DFT results

When hcp copper (P6_3/mmc) ((0001) biaxial strain, ε = +0.8%) is calculated with DFT (PBEsol), the lattice parameter along the a axis is 2.544 Å, the cell length c is 4.098 Å, the crystal density is 9.186 g/cm^3, the average nearest-neighbor distance is 2.521 Å, the minimum first-shell distance around Cu is 2.521 Å and the maximum distance from Cu to its first-shell neighbors is 2.544 Å. In experiments on unstrained Cu (fcc, Fm-3m), the density is 8.9 g/cm³. We ran DFT (PBEsol) on trizinc diarsenide (Pn-3m) (external pressure of 6 GPa) and found that its lattice parameter along the a axis is 5.693 Å, its crystal density is 6.226 g/cm^3, its average nearest-neighbor distance is 2.465 Å, its minimum first-shell distance around As is 2.465 Å, its maximum distance from As to its first-shell neighbors is 2.465 Å and its relative change in volume ΔV/V_0 is -7.152 %. In the lab, Zn3As2 (Pn-3m) at ambient pressure shows a = 5.81 Å (diffraction). In the lab, Zn3As2 (tetragonal) at ambient pressure shows a density of 5.528 g/cm³. When Mg8S7Se (P3m1) (uniaxial strain ε = +1% along [1-100]) is calculated with DFT (PBE), the lattice parameter along the a axis is 4.082 Å, the cell length c is 26.34 Å, the crystal density is 2.190 g/cm^3, the average nearest-neighbor distance is 2.472 Å, the minimum first-shell distance around Mg is 2.461 Å and the maximum distance from Mg to its first-shell neighbors is 2.596 Å. When Co3AuSi6 (R-3m) is calculated with DFT (PBE), the lattice parameter along the a axis is 3.705 Å and the cell length c is 34.66 Å. When Si4GeC2Sn (Pm) (Pm-ordered, unlike-pair fraction 71%) is calculated with DFT (PBEsol), the lattice parameter along the a axis is 6.014 Å, the unit-cell edge length b is 3.395 Å, the cell length c is 6.354 Å, the crystal density is 4.194 g/cm^3 and the average nearest-neighbor distance is 1.971 Å. When octalithium plumbate (R-3) (uniaxial strain ε = -0.8% along [0001]) is calculated with DFT (PBEsol), the lattice parameter along the a axis is 5.545 Å, the cell length c is 15.52 Å, the crystal density is 4.324 g/cm^3, the average nearest-neighbor distance is 1.929 Å, the minimum first-shell distance around O is 1.875 Å and the maximum distance from O to its first-shell neighbors is 2.196 Å. When unstrained Li8PbO6 (R-3) is measured, a = 5.543, c = 15.63 Å (diffraction). We ran PBE+D3(BJ) on InGaSSe (P3m1) ((0001) biaxial strain, ε = +1.5%) and found that its lattice parameter along the a axis is 3.870 Å, its cell length c is 15.97 Å, its crystal density is 4.739 g/cm^3, its average nearest-neighbor distance is 2.516 Å, its minimum first-shell distance around Se is 2.503 Å and its maximum distance from Se to its first-shell neighbors is 2.623 Å. We ran DFT (r2SCAN) on Ti4TeS3 (P-6m2) and found that its lattice parameter along the a axis is 3.369 Å, its cell length c is 13.30 Å, its crystal density is 5.272 g/cm^3, its average nearest-neighbor distance is 2.520 Å, its minimum first-shell distance around Ti is 2.473 Å and its maximum distance from Ti to its first-shell neighbors is 2.774 Å. We ran DFT (r2SCAN) on high-temperature Ru2Ge3 ((001) biaxial strain, ε = -0.75%) and found that its lattice parameter along the a axis is 5.696 Å, its cell length c is 9.337 Å, its crystal density is 9.209 g/cm^3, its average nearest-neighbor distance is 2.407 Å, its minimum first-shell distance around Ru is 2.382 Å and its maximum distance from Ru to its first-shell neighbors is 2.719 Å. Measurements on unstrained Ru2Ge3 (orthorhombic, Pbcn) find a density of 9.23 g/cm³. Measurements on unstrained Ru2Ge3 (tetragonal Ru2Si3 type, P-4c2) find a = 5.709 Å (x-ray diffraction). When Ruddlesden-Popper Ba3Zr2S7 (I4/mmm) is calculated with DFT (PBEsol), the lattice parameter along the a axis is 4.958 Å, the cell length c is 25.35 Å, the crystal density is 4.365 g/cm^3 and the average nearest-neighbor distance is 2.668 Å. As measured, it has a = 4.998, c = 25.502 Å (295 K, diffraction). When Cu2TlInSe4 (I-4) is calculated with DFT (PBE), the lattice parameter along the a axis is 5.910 Å, the cell length c is 11.93 Å, the crystal density is 6.075 g/cm^3, the average nearest-neighbor distance is 2.508 Å, the minimum first-shell distance around Cu is 2.442 Å and the maximum distance from Cu to its first-shell neighbors is 2.449 Å. When a 2D sheet of ScSbSeSTe is calculated with DFT (PBE), the lattice parameter along the a axis is 4.037 Å, the unit-cell edge length b is 6.992 Å, the average nearest-neighbor distance is 2.707 Å, the distance between the outermost atomic planes is 6.845 Å, the minimum first-shell distance around Se is 2.646 Å and the maximum distance from Se to its first-shell neighbors is 2.819 Å. We ran DFT (PBEsol) on W2Mo3 (R-3m) and found that its lattice parameter along the a axis is 2.968 Å, its cell length c is 31.15 Å, its crystal density is 13.75 g/cm^3, its average nearest-neighbor distance is 2.687 Å, its minimum first-shell distance around W is 2.696 Å and its maximum distance from W to its first-shell neighbors is 2.968 Å. We ran DFT (r2SCAN) on Nb3Au (Pm-3n) and found that its lattice parameter along the a axis is 5.213 Å, its crystal density is 11.15 g/cm^3, its average nearest-neighbor distance is 2.684 Å, its minimum first-shell distance around Nb is 2.607 Å and its maximum distance from Nb to its first-shell neighbors is 3.192 Å. Measurements on it find a = 5.208 Å (diffraction). When CdSb (Pbca) (+1% biaxial strain in the (001) plane) is calculated with DFT (PBE), the lattice parameter along the a axis is 6.667 Å, the unit-cell edge length b is 8.498 Å, the cell length c is 8.650 Å, the crystal density is 6.348 g/cm^3, the average nearest-neighbor distance is 2.862 Å and the minimum first-shell distance around Sb is 2.858 Å. Measurements on CdSb (Pbca) find a = 6.47 Å (300 K, on the paper's own axes). Measurements on unstrained CdSb (Pbca) find a density of 6.92 g/cm³ (300 K). We ran DFT (r2SCAN) on Pb3S2Se (I4/mmm) and found that its lattice parameter along the a axis is 4.276 Å, its cell length c is 18.12 Å, its crystal density is 7.662 g/cm^3, its average nearest-neighbor distance is 2.979 Å, its minimum first-shell distance around Se is 3.024 Å and its maximum distance from Se to its first-shell neighbors is 3.080 Å. We ran DFT (PBEsol) on monoclinic zirconium(IV) oxide (uniaxial strain ε = +2.4% along [100]) and found that its lattice parameter along the a axis is 5.254 Å, its unit-cell edge length b is 5.167 Å, its cell length c is 5.298 Å, its crystal density is 5.789 g/cm^3, its average nearest-neighbor distance is 2.090 Å and its minimum first-shell distance around Zr is 2.058 Å. In the lab, ZrO2 (P21/c) shows a = 5.147, b = 5.204, c = 5.313 Å (X-ray powder diffraction, on the paper's own axes). In the lab, unstrained ZrO2 (baddeleyite, P21/c) shows a density of 5.89 g/cm³ (specific gravity). When CuFeV4O12 (P-1) (+0.5% uniaxial strain along [100]) is calculated with DFT-LDA, the lattice parameter along the a axis is 5.052 Å, the unit-cell edge length b is 6.649 Å, the cell length c is 7.011 Å, the crystal density is 3.962 g/cm^3, the average nearest-neighbor distance is 1.720 Å and the minimum first-shell distance around O is 1.638 Å. We ran DFT (r2SCAN) on Zn2SSe (P3m1) ((0001) biaxial strain, ε = -2.4%) and found that its lattice parameter along the a axis is 3.811 Å, its cell length c is 25.95 Å, its crystal density is 4.920 g/cm^3, its average nearest-neighbor distance is 2.352 Å, its minimum first-shell distance around Se is 2.395 Å and its maximum distance from Se to its first-shell neighbors is 2.445 Å. When InGa3S4 (P3m1) (uniaxial strain ε = +3% along [1-100]) is calculated with PBE+D3(BJ), the lattice parameter along the a axis is 3.744 Å, the cell length c is 15.47 Å, the crystal density is 4.073 g/cm^3, the average nearest-neighbor distance is 2.406 Å, the minimum first-shell distance around Ga is 2.375 Å and the maximum distance from Ga to its first-shell neighbors is 2.619 Å. When NbNiSi4 (F222) (at 6 GPa) is calculated with DFT (PBE), the lattice parameter along the a axis is 4.559 Å, the unit-cell edge length b is 7.949 Å, the cell length c is 8.860 Å, the crystal density is 5.459 g/cm^3, the average nearest-neighbor distance is 2.572 Å and the minimum first-shell distance around Si is 2.565 Å. We ran DFT (PBE) on TiPt3Si3Ge (Pm) (uniaxial strain ε = -2% along [010]) and found that its lattice parameter along the a axis is 5.633 Å, its unit-cell edge length b is 3.557 Å, its cell length c is 6.330 Å, its crystal density is 10.34 g/cm^3, its average nearest-neighbor distance is 2.466 Å and its minimum first-shell distance around Pt is 2.422 Å. When SrCd2S3 (Cmmm) is calculated with DFT (PBEsol), the lattice parameter along the a axis is 5.172 Å, the unit-cell edge length b is 14.88 Å, the cell length c is 3.933 Å, the crystal density is 4.483 g/cm^3 and the average nearest-neighbor distance is 2.615 Å. We ran DFT (PBE) on NiCoIn (P6_3/mmc) (external pressure of 12 GPa) and found that its lattice parameter along the a axis is 4.240 Å, its cell length c is 5.039 Å, its crystal density is 9.840 g/cm^3, its average nearest-neighbor distance is 2.472 Å, its minimum first-shell distance around In is 2.448 Å and its maximum distance from In to its first-shell neighbors is 2.753 Å. We ran DFT (PBEsol) on In4As3Sb (Amm2) (-4.5% biaxial strain in the (001) plane) and found that its lattice parameter along the a axis is 4.187 Å, its unit-cell edge length b is 8.382 Å, its cell length c is 13.00 Å, its crystal density is 5.865 g/cm^3, its average nearest-neighbor distance is 2.626 Å and its minimum first-shell distance around As is 2.592 Å. When Zr4Co7Ge6 (Im-3m) is calculated with DFT (PBEsol), the lattice parameter along the a axis is 7.788 Å, the crystal density is 8.529 g/cm^3 and the average nearest-neighbor distance is 2.493 Å. We ran DFT (PBEsol) on B1 lanthanum monoarsenide and found that its lattice parameter along the a axis is 6.110 Å, its crystal density is 6.226 g/cm^3, its average nearest-neighbor distance is 3.055 Å, its minimum first-shell distance around La is 3.055 Å and its maximum distance from La to its first-shell neighbors is 3.055 Å. Experiment gives it a = 6.13 Å (NaCl type (B1)). We ran DFT (PBE) on GaIn3N4 (Pm) ((001) biaxial strain, ε = +1%) and found that its lattice parameter along the a axis is 5.714 Å, its unit-cell edge length b is 3.518 Å, its cell length c is 6.018 Å, its crystal density is 6.453 g/cm^3, its average nearest-neighbor distance is 2.083 Å and its minimum first-shell distance around N is 1.984 Å. We ran PBE+D3(BJ) on Sn2S3Se (P3m1) and found that its lattice parameter along the a axis is 3.709 Å, its cell length c is 23.50 Å, its crystal density is 4.896 g/cm^3 and its average nearest-neighbor distance is 2.612 Å. We ran r²SCAN+D3(BJ) on W3NbS7Se (P3m1) and found that its lattice parameter along the a axis is 3.223 Å, its cell length c is 24.79 Å, its crystal density is 7.058 g/cm^3, its average nearest-neighbor distance is 2.431 Å, its minimum first-shell distance around S is 2.407 Å and its maximum distance from S to its first-shell neighbors is 2.446 Å. We ran DFT (PBE) on Sr2FeOsO6 (P4/mmm) and found that its lattice parameter along the a axis is 5.677 Å, its cell length c is 3.854 Å, its crystal density is 6.915 g/cm^3 and its average nearest-neighbor distance is 2.120 Å. We ran DFT (PBE) on MgNiF4 (Cmmm) and found that its lattice parameter along the a axis is 6.619 Å, its unit-cell edge length b is 6.675 Å, its cell length c is 3.101 Å, its crystal density is 3.854 g/cm^3 and its average nearest-neighbor distance is 2.019 Å.